First-principles data

With HSE06+D3(BJ), we obtain for Sc2S2Se in R-3m, No. 166 (remark: doubtful: it includes the strain energy of another functional's geometry) a formation energy per atom of -2.12 eV per atom. Calculations on C4H6I2N2Zn in Cmcm with r²SCAN+D3(BJ) yield a unit-cell edge length a of 8.641 Å, a b-axis length of 11.05 Å, a c lattice constant of 10.61 Å, a ρ of 2.631 g cm⁻³, a mean nearest-neighbor separation of 1.360 Å and a smallest first-neighbour distance of hydrogen of 1.088 Å. When it is measured, a = 8.705, b = 11.391, c = 10.512 Å (220 K, diffraction, on the paper's own axes). With HSE12, we obtain for elemental selenium in P-1, No. 2 (at 1 gigapascals) a calculated energy band gap of 1.86 eV. In experiments on Se (trigonal) at ambient pressure, the band gap is 1.8 eV (300 K, direct). With LDA, we obtain for Ta2SiC in P63/mmc, No. 194 (using the Zr2SiC cell parameters) a calculated energy band gap of 0.00 eV. Calculations on Sn3Pb3S2Te4 in Pm, No. 6 (uniaxially strained by +0.5% along [100]) with HSE06 yield a calculated energy band gap of 0.30 eV. Calculations on Hf2MnAu9 in P4/mmm, No. 123 with PET-OMat-S (machine-learned potential) yield a B_0 of 130 GPa. With PET-OMat-S (machine-learned potential), we obtain for NiAl4 in I4/m (-2.4% biaxial strain in the (001) plane) a mean atomic volume of 14.2 A^3/atom. Calculations on SiGe2C in P3m1, No. 156 with mBEEF yield a N(E) within ~0.2 eV of E_F of 0.213 states/eV per atom. With PET-OMat-S (machine-learned potential), we obtain for Pt3AgRu4 in P2/m, No. 10 (remark: without LO-TO splitting) a highest-frequency Γ mode without LO–TO splitting of 225 cm^-1. With PBEsol, we obtain for lithium ytterbium sulfide in R-3m, No. 166 an average electron effective mass of 0.41 m_0. With r²SCAN+rVV10, we obtain for HfVO4 in I-4m2 a magnetization M of 0.17 Bohr magnetons per atom. With PBEsol+DMFT, we obtain for MnFeGe2 in P4/mmm (-2.25% biaxial strain in the (100) plane) a maximum PM-phase persistent d-shell moment of 0.659 Bohr magnetons, a largest equal-time local magnetic moment of any d shell of 2.006 Bohr magnetons and a ratio of the quasiparticle effective mass to the band mass of 1.621. Calculations on NiCu in Pm-3m, No. 221 with SCAN+rVV10 yield a N(E) within ~0.2 eV of E_F of 1.377 states/eV per atom, an average v_F of 2.020 10⁵ m/s, a spin polarization P close to the Fermi level of -61.37 % and a highest spin moment of any atom of 0.210 Bohr magnetons. With HSE06@PBE, we obtain for ordered CdSe0.75Te0.25 in Cm, No. 8 (biaxially strained by -1.2% in the (100) plane) a calculated energy band gap of 1.07 eV. Calculations on Na2La2BiCl5 in I4/mmm, No. 139 with evGW@r²SCAN yield a calculated energy band gap of 0.55 eV. With PET-OMAD-S (machine-learned potential), we obtain for PbZn2Se2Te in Immm, No. 71 a minimum optical phonon frequency ω_min at the Γ point (imaginary modes negative) of -120.7 cm^-1. With rev-vdW-DF2, we obtain for CsKNH5 in Cm, No. 8 a calculated direct gap E_g,dir of 3.232 eV. Calculations on antifluorite rubidium(I) oxide (at 2 gigapascals) with optB88-vdW yield a calculated energy band gap of 1.73 eV. Calculations on cubic potassium metatantalate (initial structure: P4mm) with MS2 (remark: doubtful: it includes the strain energy of another functional's geometry) yield a relative energy E_rel (reference: Pm-3m structure) of -0.04 meV/atom. With PBEsol, we obtain for Na2FeBr4 in Cmmm, No. 65 (parallel spins) a magnetization M of 0.57 Bohr magnetons per atom. With r²SCAN, we obtain for Ba2SrAl2SnSe9 in P-3m1, No. 164 a formation energy per atom of -1.13 eV per atom. With HISS, we obtain for MnCo3Pd in Imm2, No. 44 (remark: doubtful: the result may owe much to the strain of another method's geometry) a N(E) within ~0.2 eV of E_F of 0.270 states/eV per atom, a spin polarization P close to the Fermi level of -30.21 % and a highest spin moment of any atom of 3.850 Bohr magnetons. Calculations on Hf4InC2Sb in P-6m2, No. 187 with rMS-RPBEl yield a N(E) within ~0.2 eV of E_F of 0.315 states/eV per atom. Calculations on TiMo3S2Te6 in P3m1, No. 156 with SevenNet-l3i5 (machine-learned potential) (remark: doubtful: it includes the strain energy of another functional's geometry) yield a formation energy per atom of -0.45 eV per atom.